Computed values

Q: What does DFT-PBEsol give for C2 Hf1 Ti1 (space group I41/amd) (remark: without LO-TO splitting)?
A: The maximum zone-center phonon frequency (no LO-TO splitting) is 635 cm-1.

Q: What does DFT (LDA) give for zinc-blende GaAs (space group F-43m) (-2.4% uniaxial strain along [110]) (remark: without LO-TO splitting)?
A: The maximum zone-center phonon frequency (no LO-TO splitting) is 279 cm-1.
Experimentally, unstrained GaAs (F-43m) has a highest zone-centre phonon of 269 cm⁻¹ (far-infrared ellipsometry).

Task: estimate the PET-OMAD-S (machine-learned potential) result for HT-LiCoO2 (-1.5% biaxial strain parallel to (0001)) (remark: without LO-TO splitting).
Answer: maximum zone-center phonon frequency (no LO-TO splitting) 600 cm-1
In the lab, unstrained LiCoO2 (rhombohedral layered, R-3m) shows a highest zone-centre phonon of 595 cm⁻¹ (Raman spectroscopy).

Task: estimate the DFT-PBEsol result for Lu (space group P63/mmc) (remark: without LO-TO splitting).
Answer: maximum zone-center phonon frequency (no LO-TO splitting) 127 cm-1